Computed values

With optB86b-vdW, we obtain for diamond (C) (remark: without LO-TO splitting) a highest zone-center phonon frequency of 1295 cm⁻¹. In the lab, C (Fd-3m) shows a highest zone-centre phonon of 1332 cm⁻¹ (diamond, single crystal, T2g, Raman). Calculations on monazite-type LaVO4 with vdW-DF-cx (remark: without LO-TO splitting) yield a highest zone-center phonon frequency of 881 cm⁻¹. As measured, LaVO4 (P21/c) has a highest zone-centre phonon of 874.1 cm⁻¹ (monoclinic monazite, powder, 300 K, Raman spectroscopy). Calculations on RbClO3 (R3m) with RPBE (remark: it relaxed far from the starting structure; without LO-TO splitting) yield a highest zone-center phonon frequency of 896 cm⁻¹. With r2SCAN+rVV10, we obtain for RbFeMo2O8 (P-3m1, trigonal) (remark: without LO-TO splitting) a highest zone-center phonon frequency of 979 cm⁻¹. Calculations on scheelite-type PbMoO4 with r2SCAN+rVV10 (remark: without LO-TO splitting) yield a highest zone-center phonon frequency of 885 cm⁻¹. Experimentally, PbMoO4 (I41/a) has a highest zone-centre phonon of 866 cm⁻¹ (powder, Raman). With vdW-DF-cx, we obtain for fluorite-type SrCl2 (remark: without LO-TO splitting) a highest zone-center phonon frequency of 184 cm⁻¹. Calculations on scheelite-type SrMoO4 (I41/a) with revPBE+D3 (remark: without LO-TO splitting) yield a highest zone-center phonon frequency of 878 cm⁻¹. Experimentally, SrMoO4 (I41/a) has a highest zone-centre phonon of 886 cm⁻¹ (powder, FT-Raman). With HSE06+D3, we obtain for rock salt SrS (remark: without LO-TO splitting) a highest zone-center phonon frequency of 199 cm⁻¹. When it is measured, the zone-centre TO phonon is 194 cm⁻¹ (NaCl type). Calculations on cubic SrF2 with r2SCAN-L (remark: without LO-TO splitting) yield a highest zone-center phonon frequency of 289 cm⁻¹. Experimentally, it has a highest zone-centre phonon of 383 cm⁻¹ (fluorite, 300 K). With r²SCAN, we obtain for monoclinic Ga2S3 (Cc) (remark: without LO-TO splitting) a highest zone-center phonon frequency of 405 cm⁻¹. In experiments on Ga2S3 (Cc), the highest zone-centre phonon is 411 cm⁻¹ (powder, infrared spectroscopy). With BEEF-vdW, we obtain for spinel CdCr2O4 (remark: without LO-TO splitting) a highest zone-center phonon frequency of 639 cm⁻¹. As measured, it has a highest zone-centre phonon of 647 cm⁻¹ (cubic spinel, single crystal, 290 K, Raman scattering). With SCAN, we obtain for spinel ZnCr2O4 (remark: without LO-TO splitting) a highest zone-center phonon frequency of 698 cm⁻¹. When it is measured, the highest zone-centre phonon is 684 cm⁻¹ (cubic normal spinel, powder, 300 K, Raman). With r2SCANh, we obtain for hcp Mg (remark: without LO-TO splitting) a highest zone-center phonon frequency of 274 cm⁻¹. In experiments on Mg (P63/mmc), the highest zone-centre phonon is 7.23 THz, or 241 cm⁻¹ (hcp, 290 K, Γ3+ mode, from force-constant fit to measured phonon data). With HSE, we obtain for rock salt BaO (Fm-3m, cubic) (remark: without LO-TO splitting) a highest zone-center phonon frequency of 96 cm⁻¹. As measured, it has a highest zone-centre phonon of 146 cm⁻¹ (infrared TO mode). Calculations on rock salt NaCl with PET-OMat, harmonic, on a structure that the potential relaxed and DFT didn't (remark: without LO-TO splitting) yield a highest zone-center phonon frequency of 153 cm⁻¹. In the lab, NaCl (Fm-3m) shows a highest zone-centre phonon of 164 cm⁻¹ (film, far-infrared transmission). Calculations on greenockite (CdS) with vdW-DF-cx (remark: without LO-TO splitting) yield a highest zone-center phonon frequency of 294 cm⁻¹. Experiment gives CdS (F-43m) a highest zone-centre phonon of 246 cm⁻¹ (film, 4.1 nm, 100 K, in situ resonant Raman).